We ran DD-RSH-CAM on a neutral O vacancy (site 5 of 6) in Rb$_{3}$VCO$_{8}$ (Cm) (26-atom simulation cell) and found that its calculated widest band gap in the vicinity of the Fermi level is 7.432 eV and its calculated gap between the highest occupied and lowest unoccupied levels is 7.432 eV.
We ran DFT-PBEsol on CsClF6 (R-3) and found that its calculated widest band gap in the vicinity of the Fermi level is 3.494 eV and its calculated gap between the highest occupied and lowest unoccupied levels is 3.494 eV.
We ran DFT-HSE06 on the mercury zinc selenide HgZn$_{2}$Se$_{3}$ (Cc) and found that its calculated widest band gap in the vicinity of the Fermi level is 1.390 eV and its calculated gap between the highest occupied and lowest unoccupied levels is 1.390 eV.
When Ga$_{8}$P$_{3}$As$_{5}$ (R3m) is calculated with r2SCAN+D3(BJ), the calculated widest band gap in the vicinity of the Fermi level is 1.376 eV and the calculated gap between the highest occupied and lowest unoccupied levels is 1.376 eV.
When a substitutional F impurity at the O site (site 3 of 3) in tricalcium silicate (P6$_{3}$mc) (sublattice concentration 1/20) is calculated with DFT-HSE06, the calculated widest band gap in the vicinity of the Fermi level is 2.648 eV, the calculated gap between the highest occupied and lowest unoccupied levels is 1.351 eV, the net spin magnetization integrated over the cell is 1 μB and the highest spin moment of any atom is 0.063 μB.
We ran DFT-HSE06 on the cadmium zinc oxide CdZn$_{3}$O$_{4}$ (Pm) and found that its calculated widest band gap in the vicinity of the Fermi level is 1.879 eV and its calculated gap between the highest occupied and lowest unoccupied levels is 1.879 eV. In experiments on CdZn3O4 (alloy, P63mc), the band gap is 2.46 eV (film, near-band-edge luminescence).
We ran DFT-r2SCAN on a neutral Te-on-S antisite (site 3 of 3) in Cd3Hg3S5Te (Cm) (36-atom cell) and found that its calculated widest band gap in the vicinity of the Fermi level is 0.597 eV and its calculated gap between the highest occupied and lowest unoccupied levels is 0.597 eV.
We ran DFT-r2SCAN on the scandium aluminum nitride Sc$_{5}$Al$_{3}$N$_{8}$ (P4mm) and found that its calculated widest band gap in the vicinity of the Fermi level is 0.634 eV and its calculated gap between the highest occupied and lowest unoccupied levels is 0.634 eV.